First-principles data

Task: estimate the PBEsol result for intermetallic NaBaHgBi (F$\bar{4}$3m).
Answer: shear modulus (VRH average) 11.45 GPa, VRH-averaged elastic modulus E 30.20 GPa, stiffness matrix element C11 46.28 GPa, stiffness matrix element C12 18.39 GPa and stiffness matrix element C44 10.04 GPa

Task: estimate the PBEsol result for KAgC2 (P42/mmc).
Answer: shear modulus (VRH average) 12.99 GPa, VRH-averaged elastic modulus E 33.97 GPa, stiffness matrix element C11 181.1 GPa, stiffness matrix element C12 5.09 GPa and stiffness matrix element C13 5.81 GPa

Task: estimate the N12 result for lithium calcium copper oxide (LiCa$_{2}$CuO$_{4}$) (P4/mmm).
Answer: shear modulus (VRH average) 56.81 GPa, VRH-averaged elastic modulus E 145.8 GPa, stiffness matrix element C11 305.6 GPa, stiffness matrix element C12 55.74 GPa and stiffness matrix element C13 24.32 GPa

Task: estimate the MACE-MPA-0 (machine-learned potential) result for intermetallic LaCo$_{2}$Zn$_{2}$ (I4/mmm).
Answer: shear modulus (VRH average) 28.33 GPa, VRH-averaged elastic modulus E 76.53 GPa, stiffness matrix element C11 125.9 GPa, stiffness matrix element C12 44.98 GPa, stiffness matrix element C13 76.02 GPa and stiffness matrix element C33 136.6 GPa

Q: What does PET-OMAD-S (machine-learned potential) give for zirconium molybdenum nitride (Zr$_{4}$MoN$_{4}$) (I4/m)?
A: The shear modulus (VRH average) is 116.3 GPa, the VRH-averaged elastic modulus E is 296.1 GPa, the stiffness matrix element C11 is 377.7 GPa, the stiffness matrix element C12 is 184.3 GPa, the stiffness matrix element C13 is 87.22 GPa and the stiffness matrix element C33 is 484.5 GPa.

Task: estimate the MACE-MPA-0 (machine-learned potential) result for FeAg2 (Pnma).
Answer: shear modulus (VRH average) 30.00 GPa, VRH-averaged elastic modulus E 81.40 GPa, Poisson's ratio (Voigt–Reuss–Hill average) 0.357, longitudinal wave velocity of the polycrystalline aggregate 3.816 km/s, isotropic aggregate V$_{S}$ 1.802 km/s and Debye temperature from elastic wave velocities 238.2 K

Task: estimate the r2SCAN result for Al$_{4}$AsBi$_{5}$Ga$_{2}$ (P3m1).
Answer: shear modulus (VRH average) 26.48 GPa, VRH-averaged elastic modulus E 66.93 GPa, stiffness matrix element C11 86.37 GPa, stiffness matrix element C12 31.60 GPa, stiffness matrix element C13 23.59 GPa and stiffness matrix element C33 95.16 GPa

Task: estimate the r2SCAN result for niobium phosphide (NbP) (I4$_{1}$md).
Answer: shear modulus (VRH average) 114.0 GPa, VRH-averaged elastic modulus E 286.2 GPa, stiffness matrix element C11 343.3 GPa, stiffness matrix element C12 152.3 GPa, stiffness matrix element C13 125.8 GPa and stiffness matrix element C33 277.8 GPa
When it is measured, the C11 is 350 GPa (tetragonal non-centrosymmetric, single crystal, 77 K, ultrasound pulse-echo) and the C33 is 280 GPa (tetragonal, 1.8 K, ultrasound pulse-echo with density).